Computed values

Q: What does GGA-PBEsol give for EuCuGa$_{3}$ (I4mm, #107) (remark: not the ground state)?
A: The a is 4.182 Å and the c-axis length is 10.41 Å.
When EuCuGa3 (I4mm) is measured, a = 4.259, c = 10.69 Å (293 K, diffraction).